Simulation summary

crystal; space group; case; method; calculated direct band gap [eV]; experiment
RbAlO2; Fd-3m; -; HSE; 5.077; -
Cd3Sn3SSe5; P3m1; -; HSEsol; 1.407; -
Pb2HfTiO6; P4/mmm; -; HSE; 2.847; -
ZrTiSeS3O2; -; sheet, +4% biaxial strain in its plane; GGA-PBEsol; 1.058; -
cubic TiHfSn2O6; Fm-3m; -; r²SCAN+rVV10; 2.118; -
tetragonal SrO (strontia); P4/nmm; -; LDA; 3.119; SrO (NaCl type, Fm-3m): smallest direct gap 5.79 eV (single crystal, 2 K, direct gap at X point)
monoclinic SnBaK2O4; C2/m; +1.2% biaxial strain parallel to (100); HSE06@PBE; 3.320; -
rhombohedral ZnMg3Si2O8; R-3m; biaxially strained by +2.4% in the (0001) plane, cell otherwise fixed; HSE06@PBE; 4.898; -
laffittite (HgAgAsS3); -; -; HSE06@PBE; 2.216; band gap 1.9 eV (powder)
trigonal Zn2MgS2Se; P3m1; biaxially strained by +3% in the (0001) plane, cell otherwise fixed; revPBE; 1.491; -
GaB2N2P; P3m1; on the lattice of AlB2N2P; PBE0; 2.658; -
monoclinic As2SiWO8; Pm; -; LDA; 1.932; -
trigonal AlIn3N4; P3m1; -; PBEsol0; 1.928; -
tetragonal Ti2PbSrO6; I4mm; -0.75% axial strain in the [001] direction; HSE03; 3.231; -
rhombohedral Al2Ga3InN6; R3; +3% biaxial strain parallel to (0001); HSE06@PBE; 2.773; -
rhombohedral NbTaLi2O6; R3; -4.5% axial strain in the [11-20] direction; GGA-PBEsol; 3.396; -
cubic magnesium silicide; -; -; GW (G₀W₀@PBE); 2.345; smallest direct gap 2.1 eV (fluorite, Γ15 to Γ1 transition, from optical spectra)
orthorhombic PbSnO2; Cmc21; +4.5% biaxial strain parallel to (001); HSE06@PBE; 2.453; -
rhombohedral ZnHgSSe; R3m; -1% axial strain in the [0001] direction; HSE06@PBE; 1.232; -
WMoSe2Te2; P3m1; -2.4% uniaxial strain along [1-100]; HSE; 1.780; -
trigonal Al2GaN3; P3m1; -; GW (G₀W₀@PBE); 4.432; Al2GaN3 (alloy, P63mc): band gap 4.87 eV (film, optical transmittance and reflectance)
trigonal ZnCd3Se4; P3m1; -; rev-vdW-DF2; 0.411; -
MgCdZnO3; P3m1; -1% biaxial strain in the (11-20) plane; HSE06@PBE; 2.772; -
monoclinic Al3GaAsSb3; Cm; biaxially strained by +2% in the (100) plane, cell otherwise fixed; LDA; 0.239; -
Sc2CaTiO6; R3; -; GGA-PBE; 3.444; -
monoclinic Cd4MgO5; Cm; +2% axial strain in the [010] direction; HSE03; 1.316; -
trigonal Ga2BAs3; P3m1; external pressure of 1 GPa; AM05; 0.301; -
CdI2-type tin(IV) selenide; -; +1% biaxial strain parallel to (0001); vdW-DF; 0.382; unstrained SnSe2 (P-3m1): smallest direct gap 1.62 eV (optical measurement)
Na3AgS2; Ibam; +1% biaxial strain in the (001) plane; HSE06@PBE; 3.558; -
orthorhombic H2Mg2SiO5; Imm2; -; r²SCAN; 5.340; -
orthorhombic Ga6NP5; C222; -; GGA-PBE; 0.754; -
monoclinic Zn5MgO6; Cm; -0.8% biaxial strain parallel to (001); HSE06@PBE; 2.819; -